Calculated properties

Compound; Space group; System; Theory; Remark; Result; experiment
BaV₃O₈; #12; -; BEEF-vdW; -; "density of states within about 0.4 eV of the Fermi level 0.279 states/eV per atom; spin polarisation near the Fermi level 91.75 %; largest spin moment on one atom 0.874 μB"; -
Ba₂CdP₂; #36; -; PET-MAD-S 1.6 (machine-learned potential); -; formation energy -1.11 eV per atom; -
LaZnGe; #194; -; HSE06; without LO-TO splitting; highest zone-center phonon 244 cm⁻¹; -
Si₂GeC₃; #8; -1.6% (100) biaxial strain; PBEsol; -; "hole mass (harmonic mean over directions) 0.611 m_e; energy relative to the unstrained cell 10.94 meV/atom; mean in-plane stress, positive in tension -9.575 GPa"; -
Nb₂Mn; #139; -; HSE06; -; calculated band gap 0.00 eV; -
Nb₅Mo₄Fe; #123; -; PBEsol; -; volume 15.9 Å³ per atom; -
ilmenite CdTiO3; R-3; at 4 GPa; PET-OMAD-S (machine-learned potential); -; volume 11.4 Å³ per atom; CdTiO3 (R-3) at ambient pressure: volume = 11.85 Å³/atom (diffraction)
Sr₂Ti₂P₂OF₂; #139; -; SevenNet-l3i5 (machine-learned potential); -; bulk modulus 76 GPa; -
NbMo₃Se₇Te; #156; -; r²SCAN+D3(BJ); -; volume 21.4 Å³ per atom; -
CuSn₂O₃; #99; +1.5% uniaxial deformation along [110]; OFR2; -; calculated band gap 0.00 eV; -
SnGeO₃; #148; +2% uniaxial deformation along [11-20]; r²SCAN+rVV10; -; mean transverse strain -0.611 %; -
ZnPb₄SSe₄; #87; -; r2SCAN; -; formation energy -0.62 eV per atom; -
WTi2Se6; P-31m; -; SCAN; -; "density of states within about 0.2 eV of the Fermi level 0.203 states/eV per atom; spin polarisation near the Fermi level 79.05 %; largest spin moment on one atom 1.551 μB"; -
Ti₃VCrN₅; #160; +2% biaxial strain parallel to (0001), zero out-of-plane strain; r2SCAN; -; magnetic moment 0.38 μB per atom; -
C₃I₃N₃; #167; -; HSE06+D3(BJ); -; lowest optical phonon at the zone centre (negative if imaginary) 15.98 cm⁻¹; -
NbMoSeTe₃; #187; ε = -2.25% along [1-100], all other strain components zero; LAK; -; density of states within about 0.4 eV of the Fermi level 0.549 states/eV per atom; -